Calculated properties

According to r²SCAN, Ta3FePt (Cmme) has a volume per atom of 16.3 Å³/atom.
According to GGA-PBEsol, MnRhAu (P4/nmm) has a volume per atom of 14.7 Å³/atom.
According to PET-OMAD-S+D3(BJ) (machine-learned potential), SnGe3O8 (C2/m) (-1% uniaxial strain along [100]) has a volume per atom of 9.9 Å³/atom.
According to MS1, Ba5As2OSe (P4/mmm) (on the lattice of Ba5Sb2OSe) has a computed band gap of 1.07 eV.
At the LDA level, C8H4As2 (P21/c) (at 1.5 GPa) shows a mean density of states in a window of roughly ±0.4 eV centred on E_F of 0.039 states/eV per atom.
According to GGA-PBEsol, MgMn2NbO6 (P1) has a volume per atom of 10.7 Å³/atom.
At the LDA level, CuAlSnSe4 (Imma) (remark: doubtful: it includes the strain energy of another functional's geometry) shows an E_f of -0.51 eV atom⁻¹.
In the lab, RuGe (P213) shows a = 4.85 Å (cubic). According to r²SCAN, FeSi-type RuGe has a unit-cell parameter a of 4.857 Å, a mass per unit volume of 10.07 g/cc, an average nearest-neighbor distance ⟨d_NN⟩ of 2.451 Å, a d_min(Ru–first shell) of 2.451 Å and a longest Ru bond length in the first coordination shell of 2.974 Å.
According to GGA-PBEsol, Hf6CN5 (C2/m) (-2.4% uniaxial strain along [010], other dimensions held) has an average nearest-neighbor distance ⟨d_NN⟩ of 2.222 Å, a d_min(Hf–first shell) of 2.217 Å and a longest Hf bond length in the first coordination shell of 2.284 Å.
At the r²SCAN level, AgIn5 (Cmmm) (+1.6% biaxial strain in the (100) plane) shows a longest Ag bond length in the first coordination shell of 3.269 Å and a lattice strain perpendicular to the (100) planes of -1.729 %.
At the HSE06 level, VMo2Se2Te4 (P3m1) (on the lattice of HfMo2Se2Te4) shows a computed band gap of 0.00 eV.
At the PET-OMat-S (machine-learned potential) level, Hf2TiPd2Ni2Sb4 (Pm) shows a Voigt–Reuss–Hill shear modulus of 27.44 GPa, a Young's modulus (Voigt–Reuss–Hill average) of 75.52 GPa, a Hill-averaged Poisson ratio of 0.376, a polycrystalline longitudinal sound velocity of 3.825 km s⁻¹, a v_t (polycrystal) of 1.703 km s⁻¹ and a Debye temperature from elastic constants of 212.5 K.
According to WC, Hf2FeN (P63/mmc) has a net spin moment of 0.18 μB/atom.
At the rSCAN level, In2Al4N3As3 (P3m1) (+3% shear strain between [0001] and [1-100]) shows a mean density of states in a window of roughly ±0.4 eV centred on E_F of 0.071 states/eV per atom.
At the GGA-PBEsol level, SrMgCr2O8 (I-4m2) shows a m_e* of 1.43 m0.
At the ωB97X level, BiSbSe3 (C2/m) shows a computed band gap of 4.93 eV.
At the GGA-PBEsol level, Sn5Pb4Si (Cm) shows a volume per atom of 35.6 Å³/atom.
At the GGA-PBEsol level, WMnFeZn (F-43m) shows a bulk elastic modulus of 258 GPa.
According to r²SCAN, Mg4Pd3Cd (R-3m) has an E_f of -0.56 eV atom⁻¹.
According to rev-vdW-DF2, InGa7Te3Se5 (P3m1) (+3% biaxial strain in the (0001) plane, other dimensions held) has an E(ε) − E(0) of 12.74 meV per atom and an average in-plane normal stress (+ tensile, − compressive) of 2.430 GPa.
At the GGA-PBEsol level, Y2CoWO6 (R-3) (spins alternating (10-11) planes) shows a highest spin magnetic moment among all atomic sites of 1.915 Bohr magnetons.
According to MACE-MPA-0 (machine-learned potential), NbMoNi3Al3 (Pmm2) has an E_f of -0.20 eV atom⁻¹.
According to OFR2, PtTa2Te5Se (Cm) has a computed band gap of 0.00 eV.
At the GGA-PBEsol level, chalcopyrite ZnSiAs2 (I-42d) (+1.2% uniaxial strain along [001]) shows a volume per atom of 21.5 Å³/atom.
According to r²SCAN+SOC, NbMo (C2/m) has an E_f of -0.11 eV atom⁻¹.
According to HSE06@PBE, ZnN2O6 (Pa-3) (-1.6% uniaxial strain along [110]) has a computed band gap of 5.50 eV.
When C6H16I2N2Pd (C2/c) is measured, a = 7.927, b = 14.691, c = 10.531 Å (single crystal, 100 K, single-crystal X-ray diffraction, on the paper's own axes). According to r²SCAN+rVV10, C6H16I2N2Pd (C2/c) (at 2 GPa) has a unit-cell parameter a of 7.618 Å, a cell parameter along the b axis of 14.33 Å, a unit-cell parameter c of 9.932 Å, a mass per unit volume of 3.057 g/cc, an average nearest-neighbor distance ⟨d_NN⟩ of 1.268 Å and a d_min(Pd–first shell) of 2.117 Å.
According to r²SCAN, Ba3NiO4 (R-3c) (-1% uniaxial strain along [0001]) has a volume per atom of 18.3 Å³/atom.
According to HSE06, GeTiO3 (P4mm) (at 4 GPa) has a computed band gap of 2.69 eV.
According to HSE06, Ca6HfS8 (Fm-3m) (-3% uniaxial strain along [111]) has a unit-cell parameter a of 11.26 Å, a mass per unit volume of 3.144 g/cc, an average nearest-neighbor distance ⟨d_NN⟩ of 2.696 Å, a d_min(S–first shell) of 2.566 Å, a longest S bond length in the first coordination shell of 2.841 Å and a mean lateral strain ε_lat of 0.809 %.
At the r²SCAN level, La3RuSi (Pm-3m) shows a mean density of states in a window of roughly ±0.2 eV centred on E_F of 0.492 states/eV per atom, a Voigt–Reuss–Hill shear modulus of 27.33 GPa, a Young's modulus (Voigt–Reuss–Hill average) of 70.95 GPa, a c11 of 104.2 GPa, a c12 of 35.65 GPa and a c44 of 23.47 GPa.
At the r²SCAN level, TaGe2 (Pnma) (+1.5% uniaxial strain along [100]) shows a longest Ta bond length in the first coordination shell of 2.906 Å and a mean lateral strain ε_lat of -0.380 %.